Computed values

Task: estimate the PBE result for Pb-site Bi in ScPb₂TaO₆ (Amm2) (1 of 6 replaced) (remark: doubtful: it includes the strain energy of another functional's geometry).
Answer: substitution energy 1.65 eV

Task: estimate the optB88-vdW result for a 2D slab of ordered SnS₀.₅Se₁.₅ (Pc) (1 ML).
Answer: calculated band gap 0.98 eV

Q: What does vdW-DF-C09 give for MgCdZnO₃ (P3m1) (remark: doubtful)?
A: The hole mass (harmonic mean over directions) is 0.543 m_e.

Q: What does PBE give for the (100) surface of TiMo (Cmmm) (slab thickness = 6.4 Å)?
A: The surface energy is 2.50 J/m2.

Q: What does PBE give for Te-site S (6-fold site) in a sheet of dibismuth tritelluride (1 of 21 replaced)?
A: The lattice constant a is 4.406 Å, the height between the outermost atoms is 7.611 Å, the mean distance from the doped site to its 6 nearest neighbours is 3.130 Å and the change in area per atom is -0.770 %.

Task: estimate the PBE result for the (110) surface of Ti₂Ag (I4/mmm) (slab thickness = 16.1 Å).
Answer: work function 3.85 eV

Q: What does LDA give for S substituting for N (next to 3 Ge and 1 Zn) in ZnGeN2 (R3m) (1 in 14) (remark: doubtful: it includes the strain energy of another functional's geometry)?
A: The substitution energy is 1.57 eV.

Q: What does PBE give for Al-site Hg (next to 4 P) in In₅Al₂P₆As (Imm2) (1 of 4 replaced)?
A: The calculated widest gap near the Fermi level is 0.637 eV and the calculated gap between filled and empty levels is 0.000 eV.

Q: What does LDA give for Sr2NbTiO6 (P4/mmm)?
A: The density of states within about 0.4 eV of the Fermi level is 0.203 states/eV per atom.

Task: estimate the r2SCAN result for a (111)-oriented film of aluminium (≈12 Å thick, Al → In substitution at the outermost Al sites).
Answer: density of states within about 0.2 eV of the Fermi level 0.432 states/eV per atom

Task: estimate the LDA result for Co3Pd (Pmm2).
Answer: lattice constant a 2.539 Å, lattice constant b 4.033 Å and lattice constant c 4.383 Å

Q: What does PBEsol give for Sn-site In in L21 Ni₂MnSn (12.5% In-doped)?
A: The density of states within about 0.4 eV of the Fermi level is 0.657 states/eV per atom, the spin polarisation near the Fermi level is -26.98 %, the net spin moment of the cell is 31.71 μB and the largest spin moment on one atom is 3.470 μB.

Task: estimate the SevenNet-l3i5 (machine-learned potential) result for ZrSiO4 (F-43m).
Answer: volume 24.1 Å³/atom
In the lab, ZrSiO4 (I41/amd) shows a volume of 10.90 Å³/atom (diffraction).

Task: estimate the r2SCAN result for a neutral missing Sb atom (8-fold site) in Hf₂GaSb₃ (P-4m2) (24-atom simulation cell).
Answer: density of states within about 0.4 eV of the Fermi level 0.432 states/eV per atom

Q: What does PBE give for a 2D slab of HfSSe (Cm) (number of layers: 2) (remark: doubtful)?
A: The ionization potential is 6.07 eV.

Task: estimate the TPSS result for Ga-site Pb in YScGaN₃ (P3m1) (1 of 4 replaced) (remark: doubtful: it includes the strain energy of another functional's geometry).
Answer: substitution energy 3.28 eV

Q: What does WC give for the (11-20) surface of ordered In₀.₅Ga₀.₅Sb (P3m1) (slab thickness = 4.5 Å)?
A: The ionization potential is 4.93 eV.

Task: estimate the r2SCAN result for the (010) surface of TiTaSi₂ (P-6m2) (slab thickness = 8.7 Å) (remark: doubtful: it includes the strain energy of another functional's geometry).
Answer: surface energy 1.94 J/m2

Q: What does AM05 give for 3C-carborundum?
A: The calculated band gap is 1.23 eV.
In the lab, it shows a band gap of 2.3 eV (β (cubic, 3C)).

Q: What does r2SCAN give for a 2D slab of orthorhombic germanium(II) sulfide (Pnma) (number of layers: 3)?
A: The calculated band gap is 1.57 eV.
Measurements on GeS (Pnma) find a band gap of 1.6 eV (nanostructure, 60 layers, absorption edge).

Q: What does PBE give for Hf-site Sb in hafnium germanate (C2/c) (1 of 4 replaced)?
A: The lattice constant a is 6.953 Å, the lattice constant b is 10.75 Å, the lattice constant c is 4.918 Å, the mean distance from the doped site to its 8 nearest neighbours is 2.278 Å and the change in volume per atom is 1.966 %.

Q: What does PBE give for Pt₃AuBi₂Sn₂ (P3m1)?
A: The density of states within about 0.4 eV of the Fermi level is 0.475 states/eV per atom.

Task: estimate the r2SCAN result for P-site Si (site 5 of 6) in In₄Ga₃P₆As (Cm) (1 of 12 replaced).
Answer: lattice constant a 17.82 Å, lattice constant b 4.061 Å, lattice constant c 9.948 Å, mean distance from the doped site to its 4 nearest neighbours 2.488 Å and change in volume per atom 0.528 %

Task: estimate the PBEsol result for CrMoCN (P-6m2) (remark: without LO-TO splitting).
Answer: highest zone-center phonon 723 cm-1

Task: estimate the PBE result for the (001) surface of Sn₄Ge₃ (C2/m) (slab thickness = 18.5 Å).
Answer: calculated band gap 0.00 eV

Q: What does HSE06@PBE give for the (100) surface of Cd₂HgF₆ (Immm) (slab thickness = 7.7 Å)?
A: The calculated band gap is 4.13 eV.

Q: What does HSEsol give for a neutral missing As atom in ordered AlSb₀.₅As₀.₅ (P-4m2) (32-atom simulation cell) (remark: doubtful)?
A: The net spin moment of the cell is 0.000 μB and the largest spin moment on one atom is 0.000 μB.

Task: estimate the r2SCAN result for the (001) surface of rock salt hafnium(III) nitride (Fm-3m) (slab thickness = 9.0 Å).
Answer: density of states within about 0.2 eV of the Fermi level 0.444 states/eV per atom

Q: What does r2SCAN give for Cs₆CuAgO₂ (P-6m2)?
A: The electron effective mass is 0.67 m_e.

Task: estimate the PBE result for Mg substituting for Zn in ZnAl2 (P-3m1) (under -3% of biaxial strain in the (0001) plane ({111} on the underlying cubic axes), 1 in 9).
Answer: substitution energy -0.03 eV

Task: estimate the PBEsol result for YNi2Si2 (I4/mmm).
Answer: density of states within about 0.2 eV of the Fermi level 0.607 states/eV per atom

Q: What does PBEsol give for PbGeSi10 (P1)?
A: The volume is 21.5 Å³/atom.